Computed values

Within PET-OMAD-S (machine-learned potential), TiTaSi₄ [F222] is found to have a formation energy of -0.63 eV per atom. InGaAl2Sb4 [Cm] was studied in DFT-PBEsol, where its cell length a equals 14.58 Å, its unit cell dimension b equals 4.406 Å, its length of lattice vector c equals 7.634 Å, its mass density equals 4.990 g cm⁻³, its avg. NN distance rNN equals 2.667 Å and its conventional-cell β equals 100.0 deg. YCoAs [P63/mmc] was studied in DFT-PBE, where its calculated gap between occupied and unoccupied bands at the sampled k-points (may overestimate the band gap, reported as 0 below 0.1 eV) equals 0.00 eV. Experiment gives GaN (F-43m) a band gap of 3.3 eV (zincblende, 0 K, direct). cubic GaN was studied in DFT-PBE, where its calculated VBM–CBM gap equals 2.00 eV. VAlSe₃ [R32] was studied in DFT-PBEsol (remark: doubtful), where its largest local magnetic moment (spin contribution) equals 1.734 Bohr magnetons. Sr [Im-3m] (ε_biax = +1.6% in the (001) plane) was studied in DFT-PBEsol, where its density of electronic states g(E) within roughly 0.2 eV on either side of the Fermi level equals 1.149 states/eV per atom, its total energy per atom referenced to zero strain equals 0.481 meV/atom and its average of the two in-plane principal stresses (tension taken as positive) equals 0.153 GPa. Within DFT-PBEsol, Ta2CO [P-6m2] is found to have a density of electronic states g(E) within roughly 0.2 eV on either side of the Fermi level of 0.042 states/eV per atom. Within HSEsol, a sheet of Bi2Se2Te (remark: doubtful) is found to have a calculated smallest valence-to-conduction band gap at the same k-point of 1.820 eV. Within DFT (r2SCAN), NaFeSn2O6 [C2/c] (-1.6% biaxial strain in the (001) plane) (remark: not the ground state) is found to have a net magnetization of 0.50 μB per atom. Within PET-OMat-S (machine-learned potential), a sheet of CaCdCl4 (remark: without LO-TO splitting) is found to have a top zone-centre optical mode of 261 cm-1. Within DFT-PBE, La₃Ge₂N₃O₄ [Immm] is found to have a CBM effective mass of 0.27 m_e. Within HSE03, In₂AlP₂As [P3m1] is found to have a calculated smallest valence-to-conduction band gap at the same k-point of 1.098 eV. Measurements on unstrained AlN (wurtzite, P63mc) find a band gap of 6.2 eV (298 K). Within DFT-PBEsol, wurtzite AlN (ε_biax = +0.8% in the (10-10) plane) is found to have a calculated smallest valence-to-conduction band gap at the same k-point of 4.050 eV. A two-dimensional structure of MoSSe (biaxial in-plane strain ε = +2%) was studied in GFN1-xTB (tight binding), where its total energy per atom referenced to zero strain equals 7.757 meV/atom and its mean normal membrane stress (tension positive) equals 1.879 N/m. Cd3PBi [Cmme] was studied in PET-OMAD-S (machine-learned potential), where its arithmetic mean of the Voigt and Reuss shear moduli equals 6.86 GPa and its Young's modulus (Voigt–Reuss–Hill average) equals 19.59 GPa. ilmenite-type LiNbO₃ (+2.4% equibiaxial strain in (0001), other strain components zero) was studied in r2SCAN+D3(BJ), where its total energy per atom referenced to zero strain equals 12.81 meV/atom and its average of the two in-plane principal stresses (tension taken as positive) equals 7.529 GPa. H₂SeO₄ [P2₁2₁2₁] (+1% [010] uniaxial strain, lateral dimensions fixed) was studied in rev-vdW-DF2, where its calculated smallest valence-to-conduction band gap at the same k-point equals 3.269 eV. Within PET-OMAD-S+D3(BJ) (machine-learned potential), beta-BiI [C2/m] is found to have a lowest zone-centre optic mode frequency (negative when imaginary) of 21.96 cm-1. Experiment gives unstrained CdGa2Se4 (I-4) a volume of 25.28 Å³/atom (diffraction). Within SevenNet-l3i5+D3(BJ) (machine-learned potential), defect chalcopyrite CdGa₂Se₄ (ε_biax = +1% in the (110) plane) is found to have an average volume per atom of 25.9 Å3/atom. CaCO3 [Pnma] (+2% uniaxial strain along [001], other dimensions held) was studied in DFT-PBE, where its avg. NN distance rNN equals 1.519 Å, its shortest Ca–neighbor distance in the first coordination shell equals 2.401 Å and its longest Ca bond length in the first coordination shell equals 2.417 Å. fluorite-type CoSi2 [Fm-3m] was studied in DFT (LDA), where its density of electronic states g(E) within roughly 0.2 eV on either side of the Fermi level equals 0.333 states/eV per atom and its average band velocity magnitude at EF equals 7.589 10⁵ m/s. Within PET-OMat-S (machine-learned potential), Co4GeSi3 [Pm] (remark: without LO-TO splitting) is found to have a top zone-centre optical mode of 401 cm-1. BaSnZr₂O₆ [Pmm2] was studied in DFT-PBEsol, where its bulk modulus equals 136 GPa. Within DFT-PBEsol, CaPbSn₂O₆ [Pmm2] is found to have a formation energy of -1.85 eV per atom. Measurements on unstrained SiO2 (amorphous, fused silica) find a band gap of 9.0 eV (298 K). Within HSE06@PBE, high quartz (SiO₂) (ε_biax = +1% in the (10-10) plane) is found to have a calculated VBM–CBM gap of 7.47 eV. V6CoNi [Pm-3] was studied in DFT (LDA), where its formation energy equals -0.20 eV per atom. Within HSE06@PBE, a two-dimensional structure of GeSb₂Se₂Te₂ (biaxial in-plane strain ε = +3.6%) (remark: doubtful: the step to a band edge, which was taken from another method's bands, may not hold here) is found to have a calculated VBM–CBM gap of 0.58 eV. In experiments on unstrained C (diamond, Fd-3m), the highest zone-centre phonon is 1332 cm⁻¹ (single crystal, Raman). diamond (C) (+1% equibiaxial strain in (111), other strain components zero) was studied in r2SCAN+D3(BJ) (remark: without LO-TO splitting), where its top zone-centre optical mode equals 1324 cm-1. Pb₂ZnSe₃ [Immm] was studied in PET-OMat-S (machine-learned potential) (remark: without LO-TO splitting), where its top zone-centre optical mode equals 145 cm-1. Within PET-MAD-S 1.6 (machine-learned potential), ScInN₂ [P3m1] (remark: without LO-TO splitting) is found to have a top zone-centre optical mode of 655 cm-1. Measurements on PdSb (NiAs type, P63/mmc) at ambient pressure find a = 4.078, c = 5.593 Å (298 K). Measurements on PdSb (sudburyite, P63/mmc) at ambient pressure find a density of 9.41 g/cm³ (X-ray density). sudburyite (PdSb) [P63/mmc] (at 1 GPa) was studied in DFT-PBEsol, where its cell length a equals 4.073 Å, its length of lattice vector c equals 5.561 Å, its mass density equals 9.486 g cm⁻³, its avg. NN distance rNN equals 2.732 Å, its shortest Pd–neighbor distance in the first coordination shell equals 2.732 Å and its longest Pd bond length in the first coordination shell equals 2.780 Å. Measurements on unstrained WMoS4 (alloy, P63/mmc) find a band gap of 1.4 eV (photoluminescence at ambient conditions). Within optB88-vdW, WMoS₄ [P-6m2] (ε_biax = -3% in the (0001) plane) is found to have a calculated VBM–CBM gap of 0.90 eV.